Within PBEsol+D3, carbon dioxide [P4_2/mnm] is found to have a volume of 14.2 Å³ per atom. In the lab, CO2 (Pa-3) shows a volume of 14.82 Å³/atom (150 K, diffraction).
Ga2Al4P3Sb3 [P-4m2] was studied in r2SCAN, where its volume equals 24.6 Å³ per atom.
Within PBEsol, AuInPd2 [P4/mmm] is found to have a volume of 16.2 Å³ per atom.
Within MACE-MPA-0 (machine-learned potential), Cs2HgTe2 [I4/mmm] (remark: doubtful: it relaxed to a cell whose proportions differ from the given one's by over 8%) is found to have a volume of 61.1 Å³ per atom.
Within HSE06, BaSrPd4Sn4 [P-1] is found to have a volume of 24.6 Å³ per atom.
InAlAsBi [P-4m2] was studied in PET-MAD-S 1.6 (machine-learned potential), where its volume equals 30.1 Å³ per atom.
Within MS-PBEl, Cd2MgSTe2 [P3m1] is found to have a volume of 31.9 Å³ per atom.
Within r2SCAN, ordered Sn0.5Si0.5O2 [I4_1/a] is found to have a volume of 9.7 Å³ per atom.
Within r2SCAN, Ag3Pt [Pm-3m] is found to have a volume of 16.6 Å³ per atom.
Within HISS, CuIr2Rh2 [Cm] (at 10 gigapascals) is found to have a volume of 12.9 Å³ per atom.
Al2BaMg6 [P4/mmm] was studied in AM05, where its volume equals 24.8 Å³ per atom.
Ag2InO4 [I4_1/a] was studied in PBEsol, where its volume equals 11.9 Å³ per atom.
Within BLYP+D3(BJ), BGa4P5 [I-4m2] is found to have a volume of 18.7 Å³ per atom.
Within r2SCAN, monoclinic Ba2BiO6Ta (uniaxial strain ∥ [001]: -2%) is found to have a volume of 15.7 Å³ per atom.
Within r2SCAN, BaZnCO3F2 [P63/m] is found to have a volume of 12.5 Å³ per atom. Experiment gives it a volume of 12.56 Å³/atom (diffraction).
TiCo3Al2 [P4/mmm] was studied in PET-OMat-S (machine-learned potential), where its volume equals 12.2 Å³ per atom.
Hf2S6Sn [C2/m] was studied in HSE06+D3(BJ), where its volume equals 21.6 Å³ per atom.
GaSi2Zr2 [C2/c] was studied in r2SCAN, where its volume equals 17.0 Å³ per atom.
AgCu [P4/nmm] was studied in PBEsol, where its volume equals 14.0 Å³ per atom.
AgInSe2 [C2/m] was studied in HSE06, where its volume equals 27.9 Å³ per atom. Experiment gives AgInSe2 (I-42d) a volume of 27.27 Å³/atom (diffraction).
Ag2MgS4Sb [I-42m] was studied in r2SCAN, where its volume equals 24.5 Å³ per atom.
Within r2SCAN, LiO4RbW [I-4] is found to have a volume of 18.6 Å³ per atom.
Within HISS, Cs3CuF6 [P-1] (at 4 gigapascals) is found to have a volume of 18.7 Å³ per atom.
Within PBEsol+D3(BJ), ordered Sr0.5Ca0.5S [R-3m] is found to have a volume of 23.6 Å³ per atom.